## Pd3In (Pm-3m)
SevenNet-0 (machine-learned potential) results
V/N: 17 A^3/atom

## chalcopyrite AgSe2Tl
PBEsol+D3(BJ) results
V/N: 27 A^3/atom
lab value: AgSe2Tl (P-31m): volume 28.01 Å³/atom (diffraction)

## KLuPo2 (P63/mmc)
r2SCANh results
theoretical lowest direct bandgap: 2.415 eV

## Au2SbSn (R-3m)
optB88-vdW results
mean density of states in a window of roughly ±0.2 eV centred on EF: 0.501 states/eV per atom
mean Fermi velocity ⟨vF⟩: 9.478 10⁵ m/s
VRH shear modulus G: 15.33 GPa
isotropic Young's modulus in the Voigt–Reuss–Hill (VRH) scheme: 42.77 GPa
elastic stiffness c11: 90.48 GPa
elastic stiffness c12: 49.83 GPa

## MgCu3B (P63/mmc)
LAK results
mean density of states in a window of roughly ±0.2 eV centred on EF: 0.177 states/eV per atom

## CCl6In4O (R3m)
r2SCAN+D3(BJ) results
remark: doubtful
directional harmonic mean hole mass ⟨1/mh*⟩⁻¹: 1.053 mₑ

## ordered Rb0.5K0.5H (R3m)
DFT-r2SCAN results
cell length a: 4.019 Å
unit-cell parameter c: 21.02 Å
theoretical density: 2.143 g/cc
mean distance to the closest neighbouring atom: 2.874 Å

## ordered PbSe0.6Te0.4 (Immm)
DFT-PBEsol results
remark: without LO-TO splitting
highest phonon wavenumber at q = 0 (without LO–TO splitting): 137 cm-1

## Sc4SbGaN2 (P-6m2)
optB86b-vdW results
V/N: 16 A^3/atom

## AsGaNi (F-43m)
MACE-MPA-0 (machine-learned potential) results
E_f: -0.3 eV/atom

## Ca4MgO5 (I4/m)
SevenNet-l3i5 (machine-learned potential) results
lowest optical phonon frequency at Γ (imaginary shown as negative): -113.7 cm-1

## Al6As3PSb2 (P3m1)
DFT-HSE06 results
theoretical lowest direct bandgap: 1.160 eV